B3LYP run on InAl2N3 (P-3m1), +2% axial strain in the [1-100] direction finished: computed direct band gap = 4.459 eV
PBEsol run on CdB2GeO6 (R-3) (remark: without LO-TO splitting) finished: highest optical phonon frequency at Γ = 1229 1/cm
PBEsol run on Ba2SrWO6 (I4/m) (remark: without LO-TO splitting) finished: highest optical phonon frequency at Γ = 802 1/cm
PBEsol+SOC run on Ti3Nb2Pd (P4/mmm) finished: electronic density of states near the Fermi level (within about 0.2 eV) = 1.277 states/eV per atom
r2SCAN run on BaLa2Se4 (Fd-3m) finished: reciprocal of the direction-averaged inverse hole effective mass = 0.929 mₑ
mBEEF run on Ga2TeS (R3m) finished: computed direct band gap = 1.091 eV
r2SCAN run on KNa2Au3Sb2 (R-3m) (remark: doubtful: the gap is so narrow that the bands may be inverted) finished: reciprocal of the direction-averaged inverse hole effective mass = 0.139 mₑ
r2SCAN run on PtCuGa (P63/mmc) finished: electronic density of states near the Fermi level (within about 0.2 eV) = 0.277 states/eV per atom
mBEEF run on HfSH2 (R3m) finished: ΔHf = -0.9 eV atom⁻¹
optPBE-vdW run on ZrSe5 (Cmcm) finished: volume = 28 Å3/atom
r2SCAN run on CsVOBr4 (C2) finished: mean nearest-neighbour (NN) separation for bromine = 2.437 Å
LDA run on AlB2 (P6/mmm), uniaxial ε_[11-20] = +2.4%, ε⊥ = 0 finished: computed VBM–CBM gap = 0.0 eV
vdW-DF3-opt2 run on Ca2AuP (Fm-3m) finished: elastic modulus C44 = 25.02 GPa, isotropic Poisson ratio (VRH) = 0.259, longitudinal acoustic velocity (polycrystalline average) = 4.282 km s⁻¹, isotropic aggregate VS = 2.441 km s⁻¹, θD^el = 287.5 K
PBEsol run on MoSi (P213) finished: ΔHf = -0.4 eV atom⁻¹
PBEsol run on Mg2Si (Fm-3m), +2% biaxial strain in the (111) plane (remark: without LO-TO splitting) finished: highest optical phonon frequency at Γ = 285 1/cm; vs measured: unstrained Mg2Si (Fm-3m): highest zone-centre phonon = 266.9 cm⁻¹ (300 K, infrared-active TO mode)
HSE06 run on CoRh2Ni3Zn6 (Immm) finished: computed VBM–CBM gap = 0.0 eV
PBEsol run on AgCNS (C2/c) finished: static dielectric constant κ = 13
PBEsol run on AgPtCu (P4/nmm), at the lattice parameters of CoPtCu finished: computed VBM–CBM gap = 0.0 eV
PBEsol run on Na2SrGeBr6 (R3) finished: computed direct band gap = 3.587 eV
BEEF-vdW run on V2TaSn (Cmcm) finished: electronic density of states near the Fermi level (within about 0.2 eV) = 0.897 states/eV per atom
PBEsol run on W4Ru3 (R3m) finished: K0 = 287 GPa
PET-OMAD-S (machine-learned potential) run on NbW2CN2 (Amm2) (remark: without LO-TO splitting) finished: highest optical phonon frequency at Γ = 657 1/cm
PBEsol run on SiGe (R-3m), +3% (11-20) biaxial strain finished: lowest optical phonon frequency at Γ (imaginary shown as negative) = 56.39 1/cm
LDA run on Pb2ZnO2BrCl (Cm) finished: ΔHf = -1.4 eV atom⁻¹
PET-OMat-S (machine-learned potential) run on Na2ScInI6 (R3) (remark: without LO-TO splitting) finished: highest optical phonon frequency at Γ = 187 1/cm
HSE06 run on Zn4SSe3 (P3m1), 3 GPa finished: lowest optical phonon frequency at Γ (imaginary shown as negative) = 43.13 1/cm
PBEsol run on TaPd2 (Immm) finished: electron-phonon interaction constant lambda = 0.414, 300 K electron mean free path = 8.361 nm
PBEsol run on Ni2CuSn (P63/mmc) finished: elastic modulus C33 = 272.9 GPa, elastic modulus C44 = 15.80 GPa, isotropic Poisson ratio (VRH) = 0.392, longitudinal acoustic velocity (polycrystalline average) = 4.682 km s⁻¹, isotropic aggregate VS = 1.973 km s⁻¹, θD^el = 277.9 K
HISS+SOC run on Cu2HgSiSe4 (I-42m) finished: volume = 22 Å3/atom
r2SCAN run on Al6WO12 (R-3), 2 GPa finished: lattice parameter a = 8.581 Å, lattice parameter c = 8.022 Å, ρ = 5.236 g/cm3, mean NN distance = 1.861 Å, shortest O nearest-neighbour distance = 1.838 Å, first-shell O bond distance (max.) = 2.011 Å
PET-MAD-S 1.6 (machine-learned potential) run on ScAuAg (I4mm), +1% axial strain in the [110] direction finished: strain-induced change in total energy = 0.952 meV per atom, uniaxial stress σ (positive in tension) = 1.626 GPa
HSE06 run on SrCa2PbTeSe3 (Pm) finished: computed VBM–CBM gap = 2.8 eV